Calculated properties

| Compound | Space group | Case | Theory | Remark | Result | expt. |
|---|---|---|---|---|---|---|
| ordered Mg₀.₈Hg₀.₂Te | Imm2 | - | PBE | - | mean electron mass 0.16 m_e | - |
| B1 Co1 Fe1 | Ima2 | (001)-plane biaxial strain: +1.6% | PBEsol | - | lattice constant a 4.213 Å; lattice constant b 5.056 Å; lattice constant c 4.904 Å; density 7.985 g/cm³; mean distance to the nearest neighbour 2.115 Å; shortest distance from B to its first shell of neighbours 2.106 Å | - |
| Na1 Nb1 O3 | R3m | - | SevenNet-0 (machine-learned potential) | - | volume 13.1 Å³/atom | Na1 Nb1 O3 (Pbcm): volume 11.88 Å³/atom (diffraction) |
| CaZn2PSb | Pmmm | - | PET-MAD-S 1.6 (machine-learned potential) | - | lowest optical phonon at the zone centre (negative if imaginary) -33.60 cm⁻¹ | - |
| Hf1 N4 Nb1 Ti2 | P4mm | (100)-plane biaxial strain: +1.5% | PBEsol | - | volume 10.4 Å³/atom | - |
| Al1 Co1 Cu2 | P3m1 | in the unit cell of Ir₂CoAl | PBE | doubtful | net moment 0.30 μB/atom | - |
| Al1 Bi2 Fe1 O6 | C2/m | pressurized to 8 GPa | PBEsol | doubtful | net moment 0.24 μB/atom | - |
| Mo1 Se1 Te1 | R3m | +4.5% shear deformation between [1-100] and [11-20] | PET-OMat-S+D3(BJ) (machine-learned potential) | without LO-TO splitting | top optical phonon 320 cm-1 | - |
| ordered Sn₀.₃Ge₀.₇ | R3m | - | GFN1-xTB (tight binding) | - | shear modulus (Hill average) 19.80 GPa; Young's modulus (Hill average) 53.59 GPa; elastic constant C11 85.38 GPa; elastic constant C12 51.67 GPa; elastic constant C13 42.16 GPa; elastic constant C33 104.7 GPa | - |
| C2 N2 Nb3 Ta1 | Cm | - | LDA | - | density of states within about 0.2 eV of the Fermi level 0.426 states/eV per atom | - |
| beta′-AgZn | - | (001)-plane biaxial strain: +2% | r2SCAN | - | density 9.158 g/cm³; mean distance to the nearest neighbour 2.734 Å; shortest distance from Zn to its first shell of neighbours 2.734 Å; longest distance from Zn to its first shell of neighbours 2.734 Å; strain normal to the (001) plane -2.681 % | - |
| 1T-VS2 | P-3m1 | on the lattice of TaS2 | PBE+D3(BJ) | - | theoretical band gap 0.00 eV | - |
| Ag2 Br1 F1 | Amm2 | pressurized to 8 GPa | AM05 | - | density of states within about 0.2 eV of the Fermi level 0.030 states/eV per atom | - |
| Bi1 O3 Sc1 | R3c | - | PBEsol | doubtful: it includes the strain energy of another functional's geometry | energy of formation -2.50 eV/atom | - |
| B1 Li1 Se2 | P3m1 | in the unit cell of LiBS₂ | LDA | - | mean distance to the nearest neighbour 2.006 Å; mean distance from the Se site to its first shell of neighbours 2.033 Å | - |
| In3PSb2 | Imm2 | +0.75% uniaxial strain along [100] | MACE-MPA-0 (machine-learned potential) | - | energy relative to the unstrained cell 0.315 meV/atom; uniaxial stress, positive in tension 0.411 GPa | - |
| Bi2 Cd3 Cl8 S2 | C2/m | - | PBE+D3 | - | theoretical smallest direct gap 2.787 eV | - |
| Cr3PO7 | R3m | - | HSE06 | - | net moment 0.82 μB/atom | - |
| O6 Pb1 Sr1 Zr2 | I-42m | - | PBE | - | theoretical smallest direct gap 3.434 eV | - |
| PbCdSeTe | R3m | - | RPBE | - | volume 30.4 Å³/atom | - |
| Co3Ir | Pmm2 | - | PBEsol | doubtful | density of states within about 0.2 eV of the Fermi level 1.143 states/eV per atom; spin polarisation near the Fermi level -5.52 % | - |
| cryolite-type Na₃ScCl₆ | - | (001)-plane biaxial strain: -2.4% | PBE | - | theoretical smallest direct gap 4.075 eV | - |
| chalcopyrite MgSiAs₂ | - | - | PBEsol | - | elastic constant C13 53.21 GPa; elastic constant C33 68.07 GPa; elastic constant C44 40.99 GPa; Poisson's ratio (Hill average) 0.311; longitudinal speed of sound in a polycrystal 5.241 km/s; transverse speed of sound in a polycrystal 2.744 km/s | - |
| Gd2CdO2Se2 | P42/nmc | - | PBE+U | - | largest spin moment on one atom 6.850 μB | - |
| Ga1 Si2 Sr1 | P4/mmm | pressurized to 0.5 GPa | PET-OMat-S (machine-learned potential) | - | volume 20.9 Å³/atom | - |
| CsCl-type LiAg | Pm-3m | - | PET-MAD-S 1.6 (machine-learned potential) | - | shear modulus (Hill average) 13.45 GPa; Young's modulus (Hill average) 36.46 GPa; elastic constant C11 46.75 GPa; elastic constant C12 39.82 GPa; elastic constant C44 30.19 GPa; Poisson's ratio (Hill average) 0.356 | - |
| zinc-blende GaAs | - | - | r2SCAN | - | volume 22.8 Å³/atom | volume 22.59 Å³/atom (diffraction) |
| ordered NbAs₀.₅P₀.₅ | Imm2 | ε_[001] = +2%, uniaxial | SevenNet-0 (machine-learned potential) | - | energy relative to the unstrained cell 2.454 meV/atom; uniaxial stress, positive in tension 2.235 GPa | - |
| In1 N4 Sc2 Y1 | I-4m2 | ε_[110] = -1%, uniaxial | PET-OMat-S (machine-learned potential) | - | volume 12.7 Å³/atom | - |
| Fe2 Ni1 | I4/mmm | Fmmm input geometry | MACE-MPA-0 (machine-learned potential) | - | energy relative to the I4/mmm structure 0.00 meV/atom | - |
| As4 Mg2 Si1 Sn1 | I-4 | (110)-plane biaxial strain: -3% | LDA | - | theoretical smallest direct gap 1.059 eV | - |
| Rb2KFeF6 | Fm-3m | - | PBEsol | - | largest spin moment on one atom 3.911 μB | - |